compound & symmetry & system & method & remark & result & expt. \\
\hline
Co12PaB6 & R-3m & - & r²SCAN & - & density 9.03 g/cm³; energy above competing phases 12 meV/atom; cohesive energy 5.53 eV/atom; states at Fermi level 0.41 per eV per atom & - \\
Cd3Te2Se & Cc & - & r²SCAN & - & lattice thermal conductivity along a at 300 K by the Boltzmann equation in r2SCAN 4.23 W/(m K); lattice thermal conductivity along b at 300 K by the Boltzmann equation in r2SCAN 3.78 W/(m K); lattice thermal conductivity along c at 300 K by the Boltzmann equation in r2SCAN 4.25 W/(m K); free path beyond which half of the heat is carried at 300 K by the Boltzmann equation in r2SCAN 206.8 nm; mean lattice thermal conductivity with one isotope of each element at 300 K by the Boltzmann equation in r2SCAN 4.09 W/(m K); share of the heat-carrying phonons' scattering that is by four-phonon collisions at 300 K by the Boltzmann equation in r2SCAN 24.0 % & - \\
orthorhombic TiNiSi & Pnma & - & r²SCAN & - & volume 13 Å³/atom & volume = 13.19 Å³/atom (diffraction) \\
Zr2Hf2C3 & C2/c & - & r²SCAN & - & density 9.33 g/cm³; energy above competing phases 1 meV/atom; cohesive energy 7.67 eV/atom; states at Fermi level 0.26 per eV per atom & - \\
CuZr2As & P2_1/m & - & r²SCAN & - & density 7.39 g/cm³; energy above competing phases 18 meV/atom; states at Fermi level 0.65 per eV per atom & - \\
ordered Mg0.4Cd0.6Se & I-4m2 & - & G0W0 with the Wannier-Mott model (from r2SCAN) & with the binding by the Wannier-Mott model & calculated optical gap by G0W0 and the Bethe-Salpeter equation 2.59 eV; energy of the lowest direct exciton by G0W0 and the Bethe-Salpeter equation 2.59 eV & - \\
YS2 & C2/m & - & r²SCAN & - & shear modulus 33 GPa; Young's modulus 86 GPa & - \\
Ce2Ni3ZnSi4 & P-4m2 & (111) surface & r²SCAN & - & surface energy 1.6 J/m2 & - \\
Al2SiTe & I-42d & - & MPB, on r2SCAN with the gap of HSE06 & the shortest wavelength that was tried & shortest wavelength at which a waveguide's dispersion is anomalous 865 nm & - \\
GaNi3La2 & P6_3/mmc & - & PBEsol & - & magnetic moment 0.0 μB/atom & - \\
Pd5Te6 & C2/m & - & r2SCAN+rVV10 & - & magnetic moment 0.0 μB/atom & - \\
CaGeTe2 & R-3m & - & r2SCAN+rVV10 & - & density 5.19 g/cm³; energy above competing phases 101 meV/atom; cohesive energy 3.72 eV/atom & - \\
CoHoGe3 & I4mm & - & anisotropic Eliashberg theory in r2SCAN & - & superconducting temperature by anisotropic Eliashberg theory in r2SCAN 0.0 K & - \\
ordered ZnSe0.25S0.75 & R3m & - & strained cells' stresses (r2SCAN) & - & longitudinal modulus, as AMSET was given it 120 GPa & - \\
Y2Te & I4/mmm & - & r2SCAN+rVV10 & - & width of the hyperbolic range of photon energy 0.00 eV; chroma C* 9; lightness L* 74; redness a* 3; yellowness b* 8.4; least plasma energy over polarisations 1.33 eV & - \\
Au3La3Sb4 & I-43d & - & r2SCAN+rVV10 & - & magnetic moment 0.0 μB/atom & - \\
rhombohedral GeSe & - & - & r2SCAN+rVV10 & - & share of the positive part of the expansion at 300 K that modes with a negative Grüneisen parameter cancel, by r2SCAN 18 % & - \\
RhInO3 perovskite & - & - & r²SCAN & - & calculated least direct gap 0.92 eV & - \\
GaSbO4(11-1) surface & P2_1/c & - & r²SCAN & - & surface energy 1.2 J/m2 & - \\
HgBiCs2Br6 & Fm-3m & - & r2SCAN+rVV10 & - & formation energy -1.2 eV/atom & - \\
NiSbS & P213 & - & r²SCAN & - & magnetic moment 0.0 μB/atom & - \\
Ca3GeN3 & R-3 & - & an optimally tuned hybrid (PBE-based, with a spin-orbit correction) & - & calculated excess of the least direct gap over the band gap, by the optimally tuned hybrid 0.39 eV & - \\
Ti5C3As2 & R-3m & - & r²SCAN & - & bulk modulus 194 GPa & - \\
Ag2GaAlO4 & P-3m1 & - & a model fitted to full electron-phonon transport (PBEsol, on bands fitted to HSE06's) & - & best power factor with holes, as a mean over directions, by a model fitted to full matrix elements 26 μW/(cm K²) & - \\
InNaSe2 & R-3m & - & r2SCAN+rVV10, without spin-orbit coupling, averaged at 300 K, over all directions & - & mean hole mass 0.732 mₑ & - \\
Cr2Si2O7 & C2/m & - & r2SCAN+U+rVV10 & - & largest atomic moment 2.45 μB; magnetisation 0.00 T; lead of parallel spins over the best other order -3.6 meV per magnetic atom & - \\
Cu2MgSiS4 & Pmn21 & - & r2SCANh & - & magnetic moment 0.0 μB/atom & - \\
In3Mg2Y & Cmmm & - & r²SCAN & - & bulk modulus 55 GPa & - \\
CeMg2Si2-type Pd2BaAs2(112) surface & - & - & r²SCAN & - & work function 3.4 eV & - \\
V6BaCs4O18 & R3c & - & r2SCAN+U & - & density 3.73 g/cm³; energy above competing phases -1 meV/atom & - \\
SnBeAg2Te4 & I-42m & - & HSE06 & - & volume 30 Å³/atom & - \\
InLa2Te & Cmcm & - & r²SCAN & - & magnetic moment 0.0 μB/atom & - \\